Calculated properties

* C3SbY2 (space group #8), no spin: r2SCAN+rVV10 formation energy -0.54 eV/atom
* F2NbTe (space group #10): r2SCAN+rVV10 formation energy -2.12 eV/atom
* Fe4P2Si2Sr (space group #139): r²SCAN formation energy -0.44 eV/atom
* IrOs2Ru (space group #38): r²SCAN formation energy 0.03 eV/atom
* MoO6Sn3 (space group #14): r2SCAN+rVV10 formation energy -1.79 eV/atom
* CrNbRuSe6 (space group C2221): r2SCAN+rVV10 formation energy -0.67 eV/atom
* AuP (space group Imma), no spin: r2SCAN+rVV10 formation energy -0.10 eV/atom
* AsS5YZr (space group #4): r2SCAN+rVV10 formation energy -1.45 eV/atom
* Al4Fe3Si (space group #15): r²SCAN formation energy -0.03 eV/atom
* Al3C (space group #143): r²SCAN formation energy 0.00 eV/atom
* As3BaLa3S (space group #129): r²SCAN formation energy -1.97 eV/atom
* TbFeO3 (space group R3c): r²SCAN formation energy -2.79 eV/atom [measured: TbFeO3 (Pnma): formation enthalpy = -1384 kJ/mol (compiled experimental thermochemistry)]
* MoCoPd3P5 (space group P21): r2SCAN+rVV10 formation energy -0.47 eV/atom
* CrNb2Se4 (space group P-3m1): r2SCAN+rVV10 formation energy -0.89 eV/atom
* BiO5SiTi (space group #2): r2SCAN+U+rVV10 formation energy -2.61 eV/atom
* Lu3CuO5 (space group Pm): r²SCAN formation energy -3.21 eV/atom
* CCu2ScW (space group #1): r²SCAN formation energy -0.18 eV/atom
* In6MgNa8S16Ti (space group #10): HSE formation energy -1.10 eV/atom
* InVO4 (indium orthovanadate) (space group #65): r²SCAN formation energy -2.10 eV/atom
* Ag4NiTe4 (space group #148): r2SCAN+rVV10 formation energy -0.11 eV/atom
* Th2CoC2 (space group I4/mmm): r²SCAN formation energy -0.37 eV/atom
* La3SbSe4Sr (space group #146): r²SCAN formation energy -2.10 eV/atom
* C2Nb7 (space group #2), no spin: r²SCAN formation energy -0.37 eV/atom
* In2O5W2 (space group #71): r²SCAN formation energy -1.64 eV/atom